DFT results

According to DFT (PBE), Sc3InN4 (space group C2/m) has an average volume per atom of 11.9 Å^3/atom.
According to DFT (PBEsol), orthorhombic Al4CoIr2Ni (space group Cmmm) has an average volume per atom of 12.5 Å^3/atom.
According to PET-OMat-S (machine-learned potential), Zr2AgIn (space group P4mm) has an average volume per atom of 21.8 Å^3/atom.
At the DFT (r2SCAN) level, gold shows an average volume per atom of 17.5 Å^3/atom. As measured, it has a volume of 16.96 Å³/atom (diffraction).